Task: estimate the GGA-PBEsol result for monoclinic ordered InP0.375As0.625 (Pm) (Pm order with 46% unlike pairs).
Answer: formation energy -0.2 eV/atom

Q: What does SCAN give for a two-dimensional crystal of boron phosphide?
A: The ionization potential is 5.3 eV.

Q: What does GGA-PBEsol give for tetragonal ordered Cd0.5Zn0.5C2N2S2 (I-4) (-2.4% biaxial strain in the (001) plane)?
A: The strain normal to the (001) plane is 4.566 %.

Task: estimate the GGA-PBEsol result for a two-dimensional crystal of ferrous chloride.
Answer: calculated band gap 0.0 eV

Experimentally, FeSe (Cmme) has a = 5.309, b = 5.331, c = 5.487 Å (50 K, neutron powder diffraction, on the paper's own axes). Experimentally, FeSe (P4/nmm) at ambient pressure has a density of 6.7 g/cm³ (300 K).
Q: What does rev-vdW-DF2 give for orthorhombic iron selenide (Cmme) (at 4 GPa)?
A: The lattice constant a is 5.008 Å, the lattice constant b is 5.110 Å, the lattice constant c is 5.266 Å, the density is 6.645 g/cm³, the mean distance to the nearest neighbour is 2.312 Å and the shortest distance from Fe to its first shell of neighbours is 2.312 Å.

Q: What does PBE+D3(BJ) give for trigonal ordered W0.5Mo0.5TaS4 (P3m1) (-1% biaxial strain in the (0001) plane)?
A: The volume is 18 Å³/atom.

Measurements on GeO2 (P42/mnm) find a volume of 9.21 Å³/atom (diffraction).
Q: What does GGA-PBE give for tetragonal germanium dioxide (I4_1/amd)?
A: The volume is 11 Å³/atom.

Q: What does MACE-MPA-0 (machine-learned potential) give for Ni2SSe (R-3m)?
A: The formation energy is -0.2 eV/atom.

Task: estimate the GGA-PBEsol result for tetragonal ordered Hf0.5Zr0.5NF (P-4m2) (+3% uniaxial strain along [110]) (remark: without LO-TO splitting).
Answer: highest zone-center phonon 647 cm-1

Q: What does MACE-MPA-0+D3(BJ) (machine-learned potential) give for GeSi2O6 (C2)?
A: The volume is 13 Å³/atom.

As measured, unstrained Ni (Fm-3m) has a saturation moment per atom of 0.6 μB (bulk value).
Task: estimate the DFT-LDA result for Ni (Fm-3m) (-0.8% uniaxial strain along [001]).
Answer: magnetic moment 0.6 μB/atom

Q: What does GGA-PBEsol give for trigonal YbMn2SbBi (P3m1)?
A: The volume is 25 Å³/atom.